| Crystal | Space group | Theory | Volume per atom [A^3/atom] | experiment |
|---|---|---|---|---|
| Ba3C4N2 | P21/c | r2SCAN | 19.8 | - |
| rhombohedral As₂Te₃ | - | rev-vdW-DF2 | 28.2 | As2Te3 (C2/m): volume = 28.45 Å³/atom (diffraction) |
| MgGe4S2 | P2/m | HSE06+D3 | 22.3 | - |
| Al6C3N2 | R-3m | r²SCAN+rVV10 | 11.1 | volume = 11.08 Å³/atom (diffraction) |
| Si₂Te₃ | P6₁22 | HSE06 | 38.4 | - |
| BN | P4₂/mcm | HSEsol | 10.7 | BN (F-43m): volume = 5.91 Å³/atom (diffraction) |
| WMoSe₂S₂ | P6̄m2 | HSE06+D3 | 17.9 | - |
| Sc6ZrN7 | C2/m | r2SCAN | 11.4 | - |
| CuMg₅O₆ | P4/mmm | r²SCAN+U | 9.3 | - |
| Y5Bi4Te5 | I4/mmm | r²SCAN+rVV10 | 30.3 | - |
| Ta₃Cu | Pm3̄n | r2SCAN | 16.6 | - |
| Li₃LaTi₂Nb₂O₁₂ | R3 | HSE06 | 10.8 | - |
| LuAlO₃ | Ia3̄ | r2SCAN | 11.2 | - |
| Tm₂CdO₂Cl₄ | P3̄m1 | r²SCAN+D4 | 20.5 | - |
| CsV₄S₈ | C2 | r2SCAN | 25.8 | - |
| B3O2F5 | Cc | r2SCAN | 11.4 | - |
| Cs2NaSbF6 | Fm-3m | r2SCAN | 18.7 | - |
| InZrNCl | P-3m1 | r2SCAN | 22.7 | - |
| Y₂Cu₃Zn₈Al₆ | R3̄m | r2SCAN | 15.5 | - |
| In₂SiTe | I4̄2d | r²SCAN+rVV10 | 31.5 | - |
| ZnGa₂O₄ | R3̄ | r2SCAN | 13.1 | - |
| AcVO4 | P21/c | r²SCAN+U | 14.9 | - |
| MgS₂O₆Cl₂ | P3̄ | optB86b-vdW | 18.6 | - |
| Tl₂ReTcS₄ | R3̄ | r²SCAN+rVV10 | 22.7 | - |
| BeCdGe₂As₄ | I4̄ | HSE06 | 22.4 | - |
| Pb4MgSe5 | I4 | r²SCAN+rVV10 | 27.5 | - |
| Sc₃B₄Se | R3̄m | PBEsol | 11.9 | - |
| AcBi₂ | P2₁/c | r²SCAN+rVV10 | 35.7 | - |
| RuAl₃ | P4₂/mnm | r2SCAN | 17.3 | - |
| MgVSiO₄ | P4₁22 | r²SCAN+U | 9.7 | - |
| ScHf₃C₄ | R3̄m | r2SCAN | 12.6 | - |
| OsGe₂ | C2/m | r2SCAN | 15.7 | - |